crystal, symmetry, case, method, remark, result, observed
Mg2HfZr3In2, "Fmmm, orthorhombic", -, HSE06, -, density of states within about 0.4 eV of the Fermi level 0.660 states/eV per atom; energy of mixing from MgZr2In and MgHf2In in the P4/mmm structure -2.868 meV/atom, -
NbMoO4, I-4m2, "neutral O vacancy (next to 1 Mo and 2 Nb), 30-atom cell", HSE06, -, density of states within about 0.4 eV of the Fermi level 0.170 states/eV per atom, -
CaPS3, "R-3, rhombohedral", -, HSE06+D3, -, calculated smallest direct gap 3.961 eV, -
Y4CoPd, "C2/c, monoclinic", "(110) slab, 12.7 Å film", HSE06, -, calculated band gap 0.00 eV, -
K2PtCl6-type rubidium hafnium chloride, -, -, HSE06, -, calculated widest gap near the Fermi level 5.479 eV; calculated gap between filled and empty levels 5.479 eV, -
Sr4Ag, "I4/m, tetragonal", "(001) slab, 4.0 Å film", r2SCAN+D3(BJ), -, surface energy 0.52 J/m2, -
Ca2SnTe3, "Immm, orthorhombic", -, r2SCAN-L, -, calculated band gap 1.34 eV, -
Sn2OF5, C2/m, "Ge substituting for Sn (site 1 of 3), 25% Ge", HSE06, -, lattice constant a 9.070 Å; lattice constant b 6.390 Å; lattice constant c 8.600 Å; mean distance from the doped site to its 6 nearest neighbours 1.849 Å; change in volume per atom -5.190 %, -
MgCd5S4Te2, "P3m1, trigonal", -, TPSSh, -, calculated widest gap near the Fermi level 0.732 eV; calculated gap between filled and empty levels 0.732 eV, -
BaV2F6, P-31m, "neutral F vacancy, 27-atom cell", HSE12, not the ground state, calculated widest gap near the Fermi level 2.617 eV; calculated gap between filled and empty levels 2.617 eV; net spin moment of the cell 19 μB; largest spin moment on one atom 2.507 μB, -
Fe3Ir8, "C2/m, monoclinic", "(100) slab, 8.1 Å film", HSE06, -, density of states within about 0.2 eV of the Fermi level 0.525 states/eV per atom; spin polarisation near the Fermi level -1.58 %; largest spin moment on one atom 3.605 μB, -
Mg3Y3CuZn2, "P-62m, hexagonal", "(10-10) slab, 19.2 Å film", HISS, -, density of states within about 0.2 eV of the Fermi level 0.673 states/eV per atom, -
Mg3Sc4Cu, "P4/mmm, tetragonal", -, PBEsol, -, lowest optical phonon at the zone centre (negative if imaginary) 70.08 cm⁻¹, -
wolframite-type ScNbO4, P2/c, "Re substituting for Nb, 12.5% Re", HISS, doubtful, calculated widest gap near the Fermi level 2.790 eV, "undoped ScNbO4 (monoclinic wolframite-type, P2/c): band gap 4.8 eV (powder, UV-vis diffuse reflectance)"
TiAl2, "I4/mmm, tetragonal", "neutral Ti_Al, 27-atom cell, Ti-rich", rSCAN, doubtful: it includes the strain energy of another functional's geometry, formation energy -0.92 eV, -
NbSn3S8, -, sheet, r2SCAN+rVV10, -, work function 5.81 eV, -